DFT results

Task: estimate the r2SCAN+D3(BJ) result for Be2KBO3F2 [R32] (-2.25% biaxial strain parallel to (10-10), zero out-of-plane strain).
Answer: average electronic part of the relative permittivity 2.181 and n_avg (long-wavelength limit, mean over directions) 1.477
Experiment gives unstrained Be2KBO3F2 (R32) a refractive index of 1.492 (at 400 nm, in the basal plane).

Q: What does rSCAN give for Ru2ScP2 [I4/mmm]?
A: The formation energy from the elements is -1.04 eV/atom.

Task: estimate the LDA result for Y2SH4 [R-3m].
Answer: incompressibility 100 GPa

Q: What does PBEsol give for FeMoWNb [Imm2]?
A: The volume per atom is 14.7 Å³/atom.